Simulation summary

compound & space group & case & theory & calculated band gap [eV] & measured \\
\hline
Sc2S3 & C2/c & - & AM05 & 0.94 & Sc2S3 (Fddd): band gap 2.8 eV \\
trigonal LuInGa2N4 & P3m1, no. 156 & - & DD-PBE0 & 1.99 & - \\
hexagonal ordered ScTe0.5Se0.5 & P-6m2, no. 187 & +3% uniaxial strain along [0001] & WC & 0.00 & - \\
trigonal Sn2PtSe6 & P-31m, no. 162 & - & DD-RSH-CAM & 1.52 & - \\
orthorhombic CsAlH2 & Cmcm, no. 63 & - & GW (G0W0@HSE06) & 2.17 & - \\
orthorhombic Ge7C & Amm2, no. 38 & +1.6% biaxial strain in the (001) plane, other dimensions held & HSE12 & 0.00 & - \\
Ba2HFI2 & P-4m2 & - & GLLB-SC & 6.30 & - \\
Cr3Si-type Nb3Rh & - & +1% biaxial strain in the (111) plane & MS1 & 0.00 & unstrained Nb3Rh (Pm-3n): band gap 0 eV (a metal, no gap) \\
LaNi2Ga & P63/mmc & - & PBEsol & 0.00 & - \\
Cs2SnCl4IBr & I4mm & - & TM & 1.60 & - \\
hexagonal MgZn6In & P-6m2, no. 187 & on the lattice of MgCu6In & HSE06 & 0.00 & - \\
Ba2GeO4 & I4/mmm & on the lattice of Ba2SnO4 & SOGGA11-X & 5.62 & - \\
rhombohedral TiSi3C4 & R3m, no. 160 & - & HSE06 & 1.81 & - \\
monoclinic sodium metaantimonite & C2/c, no. 15 & - & HSE06 & 2.28 & - \\
orthorhombic V3B4 & Immm, no. 71 & +2% uniaxial strain along [100] & HISS & 0.00 & - \\
monoclinic TiSn3Se8 & P2/m, no. 10 & +3.6% uniaxial strain along [100] & rVV10 & 0.00 & - \\
monoclinic In6N2AsPSb2 & Cm, no. 8 & - & WC & 0.00 & - \\
cubic Hg3Te2Cl2 & I213, no. 199 & - & PBEsol & 1.88 & band gap 3.0 eV \\
cubic Au4Ca4BiSb3 & P-43m, no. 215 & - & PBEsol & 0.00 & - \\
rhombohedral ordered CaHg0.5Zn0.5Se2 & R3m, no. 160 & on the lattice of Ca2HgZnS4 & GW (G0W0@HSE06) & 2.11 & - \\
trigonal ordered In0.5Ga0.25Al0.25P & P3m1, no. 156 & - & TM & 0.99 & In0.5Ga0.25Al0.25P (alloy, F-43m): band gap 2.25 eV (disordered alloy, at direct-indirect crossover composition) \\
monoclinic Be2ZnSe3 & Cc, no. 9 & +3.6% biaxial strain in the (001) plane, other dimensions held & PBEsol+D3(BJ) & 2.34 & - \\
tetragonal AgTlGeSe4 & I-4, no. 82 & - & HSE06 & 1.14 & - \\
orthorhombic BeHF & I212121, no. 24 & -2% biaxial strain in the (100) plane & r²SCAN & 7.14 & - \\
rhombohedral In5Al2As7 & R3m, no. 160 & on the lattice of In5Al2P7 & CAM-B3LYP & 3.85 & - \\
orthorhombic LaNiAl2 & Cmcm, no. 63 & - & HISS & 0.00 & - \\
Ca2Pt3Au3Al4 & Cmmm & - & r2SCAN+D3(BJ)-ATM & 0.00 & - \\
orthorhombic MgZn2S3 & Cmc21, no. 36 & - & HSE06 & 3.73 & - \\
cubic tungsten mononitride & Pm-3m, no. 221 & +2% biaxial strain in the (001) plane & HSE06 & 0.00 & - \\
3R-ScCuO2 & - & +1.5% biaxial strain in the (11-20) plane, other dimensions held & optB88-vdW & 2.32 & unstrained ScCuO2 (3-layer polytype, R-3m): optical gap 3.88 eV (powder, UV-vis absorption spectra) \\
rhombohedral gallium sesquioxide & R-3, no. 148 & at 3 GPa & PBEsol & 2.84 & Ga2O3 (beta, monoclinic, C2/m) at ambient pressure: band gap 4.6 eV (powder, 300 K, diffuse reflectance) \\
monoclinic Mg2CdHgZn2Te6 & P2, no. 3 & - & LAK & 1.03 & - \\